At the DFT-PBE level, rock-salt CdO shows a Hill-averaged shear modulus GH of 43.72 GPa, a VRH Young's modulus of 117.7 GPa, an elastic modulus C11 of 180.7 GPa, an elastic modulus C12 of 101.0 GPa, an elastic modulus C44 of 46.51 GPa and a VRH Poisson's ratio of 0.346.
According to PET-OMat-S (machine-learned potential), Ta2Ga3 (P4/m) has a Hill-averaged shear modulus GH of 60.22 GPa, a VRH Young's modulus of 157.4 GPa, an elastic modulus C11 of 216.2 GPa, an elastic modulus C12 of 96.95 GPa, an elastic modulus C13 of 94.03 GPa and an elastic modulus C33 of 220.2 GPa.
According to PET-OMat-S (machine-learned potential), In4Ga2P3As3 (Cm) has a Hill-averaged shear modulus GH of 31.36 GPa, a VRH Young's modulus of 79.35 GPa, a VRH Poisson's ratio of 0.265, a theoretical Vickers hardness (Hv, empirical model) of 4.735 GPa, a longitudinal wave speed cL in a polycrystal of 4.485 km s⁻¹ and a polycrystalline transverse sound velocity of 2.535 km s⁻¹.
At the PET-OMat-S (machine-learned potential) level, RuCoPdSi₆ (No. 44) shows a Hill-averaged shear modulus GH of 56.06 GPa and a VRH Young's modulus of 148.9 GPa.
At the SevenNet-l3i5 (machine-learned potential) level, ordered Hf₀.₄Zr₀.₆O₂ (No. 166) shows a Hill-averaged shear modulus GH of 98.76 GPa, a VRH Young's modulus of 260.3 GPa, an elastic modulus C11 of 362.0 GPa, an elastic modulus C12 of 154.8 GPa, an elastic modulus C13 of 196.7 GPa and an elastic modulus C33 of 322.3 GPa.
At the PET-OMat-S (machine-learned potential) level, Ru (Fm-3m) shows a Hill-averaged shear modulus GH of 165.1 GPa, a VRH Young's modulus of 417.0 GPa, an elastic modulus C11 of 427.5 GPa, an elastic modulus C12 of 225.9 GPa, an elastic modulus C44 of 229.8 GPa and a VRH Poisson's ratio of 0.263. In experiments on Ru (P63/mmc), the shear modulus is 172.6 GPa and the Young's modulus is 414 GPa (static). In experiments on Ru (hcp, P63/mmc), the Poisson's ratio is 0.25 (298 K, annealed).
At the MEAM (force field) level, Fe₂CoNi (No. 123) (remark: doubtful: the cell is unstable against strain in DFT) shows a Hill-averaged shear modulus GH of 57.43 GPa, a VRH Young's modulus of 157.0 GPa, an elastic modulus C11 of 211.6 GPa, an elastic modulus C12 of 191.8 GPa, an elastic modulus C13 of 183.5 GPa and an elastic modulus C33 of 226.2 GPa.
At the PET-OMat-S (machine-learned potential) level, MnCoC₂O₆ (No. 148) shows a Hill-averaged shear modulus GH of 50.32 GPa, a VRH Young's modulus of 129.9 GPa, an elastic modulus C11 of 214.5 GPa, an elastic modulus C12 of 80.16 GPa, an elastic modulus C13 of 65.01 GPa and an elastic modulus C33 of 123.8 GPa.
According to EAM (force field), Zr₃Al (No. 221) has a Hill-averaged shear modulus GH of 22.65 GPa, a VRH Young's modulus of 62.40 GPa, an elastic modulus C11 of 97.92 GPa, an elastic modulus C12 of 78.56 GPa, an elastic modulus C44 of 39.54 GPa and a VRH Poisson's ratio of 0.378. Experimentally, it has a Young's modulus of 135 GPa (L1_2).
At the PET-MAD-S 1.6 (machine-learned potential) level, ordered Na₀.₅Li₀.₅Cl₀.₅Br₀.₅ (No. 160) shows a Hill-averaged shear modulus GH of 15.40 GPa, a VRH Young's modulus of 38.95 GPa, an elastic modulus C11 of 45.08 GPa, an elastic modulus C12 of 18.88 GPa, an elastic modulus C13 of 17.19 GPa and an elastic modulus C33 of 51.91 GPa.
According to SevenNet-0 (machine-learned potential), fcc Fe (No. 225) (remark: not the ground state) has a Hill-averaged shear modulus GH of 53.95 GPa, a VRH Young's modulus of 108.1 GPa, an elastic modulus C11 of 48.49 GPa, an elastic modulus C12 of 29.98 GPa, an elastic modulus C44 of 138.6 GPa and a VRH Poisson's ratio of 0.002. Experimentally, it has a Young's modulus of 120 GPa (austenite (fcc), 1185 K, dynamic technique), a C11 of 154 GPa (γ (fcc), single crystal, 1428 K, adiabatic, approximate), a C12 of 122 GPa (γ (fcc), single crystal, 1428 K, adiabatic, approximate) and a C44 of 77 GPa (γ (fcc), single crystal, 1428 K, adiabatic, approximate). Experimentally, Fe (Im-3m) has a Poisson's ratio of 0.28 (welded). Experimentally, Fe (bcc, Im-3m) has a shear modulus of 83 GPa.
At the PET-OMAD-S (machine-learned potential) level, TiMoN₂ (No. 194) shows a Hill-averaged shear modulus GH of 196.4 GPa, a VRH Young's modulus of 485.2 GPa, an elastic modulus C11 of 534.0 GPa, an elastic modulus C12 of 158.5 GPa, an elastic modulus C13 of 182.0 GPa and an elastic modulus C33 of 648.8 GPa.
According to GFN1-xTB (tight binding), In8P3As5 (P2) has a Hill-averaged shear modulus GH of 17.71 GPa, a VRH Young's modulus of 48.19 GPa, a VRH Poisson's ratio of 0.361, a theoretical Vickers hardness (Hv, empirical model) of 2.674 GPa, a longitudinal wave speed cL in a polycrystal of 3.939 km s⁻¹ and a polycrystalline transverse sound velocity of 1.838 km s⁻¹.
At the PET-MAD-S 1.6 (machine-learned potential) level, LuAgAs₄O₁₂ (No. 2) shows a Hill-averaged shear modulus GH of 27.51 GPa, a VRH Young's modulus of 68.00 GPa, a VRH Poisson's ratio of 0.236, a longitudinal wave speed cL in a polycrystal of 3.936 km s⁻¹, a polycrystalline transverse sound velocity of 2.313 km s⁻¹ and a ΘD (elastic) of 317.5 K.
At the MACE-MPA-0 (machine-learned potential) level, Ga₃Al₂N₂As₃ (No. 160) shows a Hill-averaged shear modulus GH of 29.73 GPa, a VRH Young's modulus of 79.85 GPa, an elastic modulus C11 of 110.0 GPa, an elastic modulus C12 of 60.10 GPa, an elastic modulus C13 of 64.13 GPa and an elastic modulus C33 of 187.8 GPa.
At the DFT-PBEsol level, TaAs (No. 109) shows a Hill-averaged shear modulus GH of 98.63 GPa, a VRH Young's modulus of 252.5 GPa, an elastic modulus C11 of 309.1 GPa, an elastic modulus C12 of 169.4 GPa, an elastic modulus C13 of 131.1 GPa and an elastic modulus C33 of 257.9 GPa.
At the DFT-PBE level, ordered Al₀.₅In₀.₅GaO₃ (No. 164) shows a Hill-averaged shear modulus GH of 71.43 GPa, a VRH Young's modulus of 189.3 GPa, an elastic modulus C11 of 273.2 GPa, an elastic modulus C12 of 173.5 GPa and an elastic modulus C13 of 112.0 GPa.
At the DFT (r2SCAN) level, CrSi₂ (No. 139) shows a Hill-averaged shear modulus GH of 191.1 GPa, a VRH Young's modulus of 443.4 GPa, a relative energy vs. the P6222 polymorph of -20.06 meV/atom, a VRH Poisson's ratio of 0.160, a longitudinal wave speed cL in a polycrystal of 9.570 km s⁻¹ and a polycrystalline transverse sound velocity of 6.088 km s⁻¹. In the lab, CrSi2 (P6222) shows a shear modulus of 153.3 GPa (single crystal), a Young's modulus of 347 GPa and a Poisson's ratio of 0.16 (single crystal).
At the PET-MAD-S 1.6 (machine-learned potential) level, ordered In₀.₄Ga₀.₆P (No. 160) shows a Hill-averaged shear modulus GH of 40.78 GPa, a VRH Young's modulus of 102.9 GPa, an elastic modulus C11 of 132.3 GPa, an elastic modulus C12 of 44.94 GPa, an elastic modulus C13 of 35.69 GPa and an elastic modulus C33 of 152.3 GPa.
According to PBE+D3(BJ), Bi₃Te₂Se (No. 164) has a Hill-averaged shear modulus GH of 23.55 GPa, a VRH Young's modulus of 59.17 GPa, an elastic modulus C11 of 78.99 GPa, an elastic modulus C12 of 22.29 GPa, an elastic modulus C13 of 29.23 GPa and an elastic modulus C33 of 50.16 GPa.
At the MACE-MPA-0 (machine-learned potential) level, PbGe₂Si₃N₈ (No. 6) shows a Hill-averaged shear modulus GH of 54.42 GPa and a VRH Young's modulus of 143.4 GPa.
At the DFT-PBEsol level, CuPt-type In₀.₅Ga₀.₅As shows a Hill-averaged shear modulus GH of 31.85 GPa, a VRH Young's modulus of 81.29 GPa, an elastic modulus C11 of 106.3 GPa, an elastic modulus C12 of 38.94 GPa, an elastic modulus C13 of 33.35 GPa and an elastic modulus C33 of 121.0 GPa.
According to r2SCAN+rVV10, Pb4Al2TaNbO12 (I4/mmm) (on the lattice of Ba4Al2TaNbO12) has a Hill-averaged shear modulus GH of 98.02 GPa, a VRH Young's modulus of 243.1 GPa, an elastic modulus C11 of 304.3 GPa, an elastic modulus C12 of 86.23 GPa and an elastic modulus C13 of 99.96 GPa.
According to DFT-PBEsol, cuprite Cu₂O has a Hill-averaged shear modulus GH of 5.66 GPa, a VRH Young's modulus of 16.73 GPa, an elastic modulus C11 of 139.9 GPa, an elastic modulus C12 of 125.0 GPa and an elastic modulus C44 of 4.70 GPa. Experimentally, Cu2O (Pn-3m) has a shear modulus of 10.35 GPa (Cu2O type, Hill average from single-crystal elastic constants, ultrasonic pulse), a Young's modulus of 30.12 GPa, a C11 of 116.5 GPa (pulse-echo), a C12 of 108.6 GPa (cuprite, 293 K) and a C44 of 12.1 GPa (pulse-echo).